calcite-type InBO3 by DFT (LDA) → calculated band gap 2.80 eV [experiment: band gap = 5.3 eV (calcite type, powder)]
Ru2HfGe2 (space group I4/mmm) by DFT-r2SCAN → density of states within about 0.2 eV of the Fermi level 0.312 states/eV per atom
Ta4Ir (space group I4/m) by DFT-PBEsol → bulk modulus 244 GPa
SiI4 (space group I-43m) by HSE06+BSE → binding energy of the lowest direct exciton 1.340 eV
Pb3CdSe2Te2 (space group R-3m), -0.75% biaxial strain in the (11-20) plane by DFT-r2SCAN → lattice constant c 42.87 Å, density 7.923 g/cm³, mean distance to the nearest neighbour 3.054 Å, shortest distance from Pb to its first shell of neighbours 3.088 Å, longest distance from Pb to its first shell of neighbours 3.226 Å, strain normal to the (11-20) plane 0.876 %
CaPt2GaPb (space group P4/nmm), -2.4% biaxial strain in the (001) plane by PET-MAD-S 1.6 (machine-learned potential) → energy relative to the unstrained cell 4.190 meV/atom, mean in-plane stress, positive in tension -1.519 GPa
MnFe2Ge3 (space group Cmmm) by PET-OMat-S (machine-learned potential) → shear modulus (Hill average) 84.99 GPa, Young's modulus (Hill average) 210.9 GPa, Poisson's ratio (Hill average) 0.241, longitudinal speed of sound in a polycrystal 5.862 km/s, transverse speed of sound in a polycrystal 3.425 km/s, elastic Debye temperature 461.8 K
SnSb2Te4 (space group R-3m), +0.75% uniaxial strain along [1-100] by DFT-HSE06 → calculated smallest direct gap 0.482 eV
LiMgNiPb (space group F-43m) by DFT-PBEsol → volume 16.1 Å³ per atom
SC16 GaAs (space group Pa-3) by DFT-PBEsol → shear modulus (Hill average) 44.15 GPa, Young's modulus (Hill average) 108.9 GPa, elastic constant C11 123.6 GPa, elastic constant C12 40.47 GPa, elastic constant C44 45.95 GPa, Poisson's ratio (Hill average) 0.234 [experiment: GaAs (F-43m): Young's modulus = 119 GPa (single crystal), Poisson's ratio = 0.24; GaAs (phase not stated): shear modulus = 46.6 GPa (isotropic average)]
calcite-type MnCO3, +2% uniaxial strain along [0001] by DFT-PBEsol (remark: doubtful) → hole mass (harmonic mean over directions) 3.196 m_e
YVO3 (space group Pm-3m) by DFT-r2SCAN (remark: doubtful) → volume 11.2 Å³ per atom [experiment: YVO3 (Pnma): volume = 11.14 Å³/atom (diffraction)]
Sr2GeO2Te2 (space group C2/m) by DFT-PBEsol → volume 22.6 Å³ per atom
WIr2Co (space group Ama2) by DFT-r2SCAN → net magnetic moment 0.30 μB per atom
ScCo2Ga4 (space group R-3m), on the lattice of ScIr2Ga4 by DFT-r2SCAN → density of states within about 0.2 eV of the Fermi level 0.608 states/eV per atom, shear modulus (Hill average) 35.14 GPa, Young's modulus (Hill average) 91.86 GPa, elastic constant C11 137.3 GPa, elastic constant C12 62.18 GPa, elastic constant C13 44.36 GPa
TaNb2Se6H3 (space group Cc) by r2SCAN+D3(BJ) (remark: doubtful: two programs disagree under rVV10) → hole mass (harmonic mean over directions) 1.030 m_e
B20 CrSi by DFT-PBEsol → formation energy -0.37 eV per atom [experiment: formation enthalpy = -15 kcal/mol (298 K)]
CdHgZn4Se6 (space group P3m1) by PET-OMAD-S+D3(BJ) (machine-learned potential) → elastic constant C44 17.91 GPa, Poisson's ratio (Hill average) 0.347, longitudinal speed of sound in a polycrystal 3.828 km/s, transverse speed of sound in a polycrystal 1.852 km/s, elastic Debye temperature 216.3 K
Sb2STe2 (space group P2/m), +2% uniaxial strain along [010] by HSE06+D3 → calculated smallest direct gap 0.554 eV, median energy of the optical transitions 2.288 eV, energy relative to the unstrained cell 2.335 meV/atom, uniaxial stress, positive in tension 1.247 GPa
C10H12N4O5Te (space group P1) by HISS → calculated smallest direct gap 4.213 eV
VOCl, sheet, +1.2% biaxial strain in its plane by WC → calculated band gap 0.00 eV
PbLaN (space group P4/nmm) by SCAN → density of states within about 0.2 eV of the Fermi level 0.748 states/eV per atom
SrHfGe2O6 (space group F-43m) by PBE0 → calculated smallest direct gap 4.517 eV
ZrWSe2Te2 (space group P-3m1) by LDA+SOC → density of states within about 0.2 eV of the Fermi level 0.511 states/eV per atom